Formula	Space group	System	Theory	Remark	Result	experimental value
tetragonal C2 Ta1 V1	P4/mmm	-	PET-OMAD-S (machine-learned potential)	without LO-TO splitting	top zone-centre optical mode 694 cm^-1	-
thiospinel Co₂CuS₄	-	-	SevenNet-0 (machine-learned potential)	-	mean atomic volume 15 A^3/atom	volume = 15.14 Å³/atom (diffraction)
hexagonal Li7 Mg1	P6̄m2	Zn-for-Mg substitution, 1 out of 6	PBE	doubtful: it includes the strain energy of another functional's geometry	ΔE_sub -0.2 eV	-
trigonal Al3 As4 Ga3 P2	P3m1	neutral Ga vacancy defect (site 1 of 3), pure-element reservoirs, 36-atom supercell	PET-OMat-S (machine-learned potential)	-	defect formation enthalpy ΔHf 3.1 eV	-
hexagonal ordered Ta₀.₅Nb₀.₅C(112̄0) surface	P6̄m2	thickness t = 7.4 Å	PBE	-	work function Φ 4.1 eV	-
α-quartz germanium dioxide	-	-	PBE+D3(BJ)	-	theoretical Eg^dir 3.115 eV	band gap = 6.6 eV (hexagonal, quartz type)
In3GaS4	-	sheet	HSE06@PBE	doubtful	ionization energy 6.9 eV	-
monoclinic Nb1 O5 Ta1	Pm	neutral H interstitial, pure-element reservoirs, 28-atom supercell	r2SCAN	doubtful: it includes the strain energy of another functional's geometry	defect formation enthalpy ΔHf 2.3 eV	-
orthorhombic C1 Hf4 N1(010) surface	Cmmm	thickness t = 3.8 Å	PBEsol	-	theoretical bandgap energy 0.0 eV	-
ordered Hf₀.₅Zr₀.₅Si	-	(100) slab, thickness ≈ 11 Å, indices referred to the ordered cell, Nb substituted for the outermost Zr	PBE	-	work function Φ 4.0 eV	-
spinel cadmium chromium selenide	Fd3̄m	neutral Cr vacancy defect, pure-element reservoirs, 28-atom supercell	MACE-MPA-0 (machine-learned potential)	-	defect formation enthalpy ΔHf 2.7 eV	-
L21 TiFe₂Sn(110) surface	-	thickness t = 8.4 Å	r2SCAN	doubtful	density of states within about 0.2 eV of the Fermi energy 0.852 states/eV per atom; spin polarisation near the Fermi level -31.64 %; largest atomic spin magnetic moment 2.398 Bohr magnetons	-